Calculated properties

CaMg2Sb2 (P-3m1) by GW (G0W0 from PBE) → calculated minimum direct band gap 2.031 eV
Cl6Cs2InNa (Fm-3m) by GW (G0W0 from PBE) → calculated minimum direct band gap 5.727 eV [measured: optical gap = 4.9 eV (powder, UV-vis absorption)]
AsIn4P3 (Amm2), +4.5% shear, axes [100] and [001] by DFT-PBE (remark: doubtful: the gap is so narrow that the bands may be crossed or inverted) → calculated minimum direct band gap 0.102 eV
GeO8SiSn2 (Cmm2), +3% equibiaxial strain in (010) by HSE03 → calculated minimum direct band gap 2.060 eV
Ge3SnTe4 (Cm), -1% equibiaxial strain in (001) by DFT (r2SCAN) → calculated minimum direct band gap 0.623 eV
HfSe8Zr3 (P-4m2), P = 2 GPa by DFT (LDA) → calculated minimum direct band gap 0.183 eV
NbO5Ta (Pmm2), -1% equibiaxial strain in (100) by HSE06@PBE → calculated minimum direct band gap 4.527 eV
AlGaInN3 (P3m1) by GLLB-SC → calculated minimum direct band gap 1.669 eV
rutile O2Sn, (001) plane strained biaxially by +2%, remaining dimensions unchanged by HSE06@PBE → calculated minimum direct band gap 1.988 eV [measured: O2Sn (P42/mnm): band gap = 3.6 eV (n-type)]
CdZn5S4Se2 (P3m1), +1.6% uniaxial strain along [1-100], other dimensions held by DFT-PBE → calculated minimum direct band gap 1.214 eV
CdMg3S3Te (P3m1), +2% equibiaxial strain in (0001) by DFT-PBEsol → calculated minimum direct band gap 1.038 eV
Sr2ZrHfO6 (P4mm) by HSE06@PBE → calculated minimum direct band gap 5.728 eV
Ge3O8Si (C2), uniaxially strained by +3% along [100], zero transverse strain by GLLB-SC → calculated minimum direct band gap 6.519 eV
AlPN2, sheet by hybrid DFT (HSE06) → calculated minimum direct band gap 3.295 eV
H2ZrTeO6 (R-3), at 16 GPa by HSE06@PBE → calculated minimum direct band gap 5.598 eV
SbGaN2 (R3m) by HSE06@PBE → calculated minimum direct band gap 1.089 eV
GeO8Si3 (C2) by HSE06@PBE → calculated minimum direct band gap 6.738 eV
AlIn3N4 (P-43m), cell parameters taken from Ga3AlN4 by GW (G0W0 from PBE) → calculated minimum direct band gap 2.472 eV
Mo3S7SeW (P3m1), +1% equibiaxial strain in (0001) by HSE06@PBE → calculated minimum direct band gap 1.702 eV
Cl3Cs2I3Sn (R3m) by DFT-PBEsol → calculated minimum direct band gap 0.790 eV
wurtzite AlAs (P63mc) by HSE06@PBE → calculated minimum direct band gap 2.510 eV [measured: AlAs (zincblende, F-43m): smallest direct gap = 3.03 eV (300 K, excitonic gap, photoluminescence)]
GeSi2 (Cm) by B3LYP (remark: doubtful: the step to a band edge, which was taken from another method's bands, may not hold here) → calculated minimum direct band gap 1.492 eV
Cl3Sc, sheet by DFT (r2SCAN) → calculated minimum direct band gap 4.393 eV
La4HfTi3O14 (R-3m), -3.6% biaxial strain in the (0001) plane, other dimensions held by DFT-PBE → calculated minimum direct band gap 3.086 eV